| Crystal | Symmetry | System | Theory | Remark | Result | measured |
|---|---|---|---|---|---|---|
| Ta₄Au | I4/m | - | r²SCAN | without LO-TO splitting | highest phonon wavenumber at q = 0 (without LO–TO splitting) 184 cm^-1 | - |
| NaScBi₂O₆ | R3 | - | r²SCAN+D3(BJ)-ATM | - | volume per atom 13.9 Å^3/atom | - |
| NbCu₂Pt | P4/mmm | - | GGA-PBEsol | - | minimum optical phonon frequency ω_min at the Γ point (imaginary modes negative) 82.07 cm^-1 | - |
| Au₂CdSiS₃Te | Cm | - | DFT-LDA | - | heat of formation -0.29 eV/atom | - |
| SrSnTe₂ | Cm | - | r²SCAN | - | electron effective mass m* 0.38 m_0 | - |
| AgCu₅ | P4/mmm | at 10 GPa | HISS | - | average DOS within approximately ±0.2 eV of the Fermi level 0.209 states/eV per atom | - |
| Mg5TiSn2 | C222 | - | r²SCAN | - | density ρ 3.980 g/cc; average nearest-neighbor distance 3.048 Å; a-axis length 6.217 Å; b lattice parameter 8.863 Å; unit-cell parameter c 6.160 Å; average nearest-neighbor distance at the 12-coordinate Sn site 3.108 Å | - |
| Cu₂CdGeS₃Se | Cm | - | r²SCAN | - | harmonic mean of the directional hole effective masses 0.304 m_0 | - |
| BaCo₂B₂ | I4/mmm | - | OFR2 | doubtful: it includes the strain energy of another functional's geometry | heat of formation -0.33 eV/atom | - |
| SnVS3Se | P3m1 | - | rVV10 | - | volume per atom 21.0 Å^3/atom | - |
| PdAgO2 | Pmmm | +1% biaxial strain in the (001) plane | LAK | - | volume per atom 14.6 Å^3/atom | - |
| Y₂RhGe | Amm2 | - | PBEsol+DMFT | - | largest long-lived d-shell local moment in the paramagnetic state 0.045 Bohr magnetons; max. d-shell μ_inst 1.188 Bohr magnetons; quasiparticle mass enhancement 1.026 | - |
| Cd₆STe₅ | P-3m1 | - | MACE-MPA-0 (machine-learned potential) | - | heat of formation -0.32 eV/atom | - |
| Ca5B3O9F | Cm | at 4 GPa | HSE06+BSE | - | binding energy of the lowest Q = 0 exciton 0.896 eV; n_BSE(589 nm) 1.755 | - |
| RhIr7 | Fm-3m | - | GGA-PBEsol | without LO-TO splitting | highest phonon wavenumber at q = 0 (without LO–TO splitting) 222 cm^-1 | - |
| V4Fe5CoAl2 | I4/mmm | - | r²SCAN | doubtful | volume per atom 11.6 Å^3/atom | - |
| TaNbNi6 | Cmmm | - | PET-OMAD-S (machine-learned potential) | - | B0 218 GPa | - |
| HfZr₂GeO₈ | Cmm2 | - | r²SCAN | - | minimum optical phonon frequency ω_min at the Γ point (imaginary modes negative) 77.97 cm^-1; mean high-frequency relative permittivity 4.537; isotropically averaged refractive index n(λ → ∞) 2.130 | - |
| In₂Ga₂S₃Se | Cm | +3% biaxial strain in the (100) plane | HSE06+D3(BJ) | - | computed Eg^dir 1.183 eV; E(ε) − E(0) 14.21 meV per atom; average in-plane normal stress (+ tensile, − compressive) 3.045 GPa | - |
| Cs₂LiIrBr₆ | P-3m1 | - | HSE | - | computed E_gap 3.10 eV | - |
| CsRbAg₂S₂ | P4mm | - | r²SCAN+D4 | - | volume per atom 26.5 Å^3/atom | - |
| AlN | F-43m | +4.5% uniaxial strain along [001] | PET-MAD-S 1.6 (machine-learned potential) | - | E(ε) − E(0) 14.36 meV per atom; uniaxial tensile stress (negative in compression) 10.25 GPa | - |
| Sr₂STe | R3m | on the lattice of Ba2STe | r²SCAN | - | average nearest-neighbor distance 3.309 Å; average nearest-neighbor distance at the 6-coordinate Sr site 3.375 Å | - |
| Li2SiSe3 | Cc | - | HSE | - | density ρ 3.367 g/cc; average nearest-neighbor distance 2.337 Å; a-axis length 6.842 Å; b lattice parameter 12.53 Å; unit-cell parameter c 6.598 Å; conventional unit cell angle β 103.5 deg | - |
| CaCuF₆ | R-3 | -0.8% biaxial strain in the (0001) plane | HSE | doubtful: the average over energy may be far from the value at the Fermi level itself, and can even change the other way | average DOS within approximately ±0.2 eV of the Fermi level 0.603 states/eV per atom | - |
| La2BiO2 | I4/mmm | +3.38% shear strain between [001] and [100] | GGA-PBEsol | without LO-TO splitting | highest phonon wavenumber at q = 0 (without LO–TO splitting) 435 cm^-1 | - |
| Sc₃AsS₂Se₄ | Cm | +1.5% uniaxial strain along [010] | r²SCAN+D3(BJ) | - | volume per atom 22.9 Å^3/atom | - |
| cubic CaZrF₆ | - | +1.6% biaxial strain in the (001) plane | GGA-PBEsol | - | computed Eg^dir 6.889 eV | - |
| 2H-YCuO2 | P63/mmc | +3.6% shear strain between [11-20] and [1-100] | r²SCAN | - | total (electronic + ionic) dielectric constant 10.4 | - |
| HfTaGe | I4/mmm | - | GGA-PBEsol | - | average DOS within approximately ±0.4 eV of the Fermi level 0.468 states/eV per atom | - |
| Mg₂SiO₄ | Cmc2₁ | - | MACE-MPA-0+D3(BJ) (machine-learned potential) | - | volume per atom 8.8 Å^3/atom | Mg2SiO4 (Pnma): volume = 10.37 Å³/atom (295 K, diffraction) |
| Hf₄RhAu | P4/mmm | - | DFT-LDA | - | volume per atom 18.5 Å^3/atom | - |